CaInGaF6 (P312) was studied in HSE06, where its theoretical minimum direct energy gap equals 5.04 eV and its theoretical band gap in the presence of spin-orbit coupling equals 4.83 eV.
Within HSE06, KNbS4 (C2/c, #15) is found to have a theoretical minimum direct energy gap of 1.62 eV and a theoretical band gap in the presence of spin-orbit coupling of 1.49 eV.
Within HSE06, gadolinium orthochromite (GdCrO3) (Pnma, #62) is found to have a theoretical minimum direct energy gap of 4.47 eV. In the lab, GdCrO3 (Pnma) shows an optical gap of 3.21 eV (from a Tauc plot for a direct gap, at an unstated temperature, by diffuse reflectance, on a powder).
Within r2SCAN, Ba2Sr2CaTi5O15 (Pm, #6) is found to have a theoretical minimum direct energy gap of 2.69 eV.
Within r2SCAN, CsRbBi2O4 (C2) is found to have a theoretical minimum direct energy gap of 2.62 eV and a theoretical band gap in the presence of spin-orbit coupling of 2.52 eV.
Within r2SCAN, Sc2SnS4 (Cmcm) is found to have a theoretical minimum direct energy gap of 1.26 eV and a theoretical band gap in the presence of spin-orbit coupling of 0.74 eV.
Within HSE06, NaBi2USe6 (R3) is found to have a theoretical minimum direct energy gap of 1.78 eV.
Within r²SCAN+rVV10, Li2SrPbI6 (R3) is found to have a theoretical minimum direct energy gap of 3.68 eV and a theoretical band gap in the presence of spin-orbit coupling of 2.55 eV.
Rb2MnCl4F2 (I4/mmm) was studied in HSE06, where its theoretical minimum direct energy gap equals 2.19 eV.
Within HSE06, CuIrO4 (I41md, #109) is found to have a theoretical minimum direct energy gap of 1.23 eV.
C4H4B2N20 (P-1, #2) was studied in r²SCAN+rVV10, where its theoretical minimum direct energy gap equals 2.06 eV.
YAuO3 (Pbcm) was studied in HSE06, where its theoretical minimum direct energy gap equals 3.77 eV, its theoretical band gap in the presence of spin-orbit coupling equals 3.74 eV and its theoretical minimum vertical band gap in the presence of SOC equals 3.74 eV.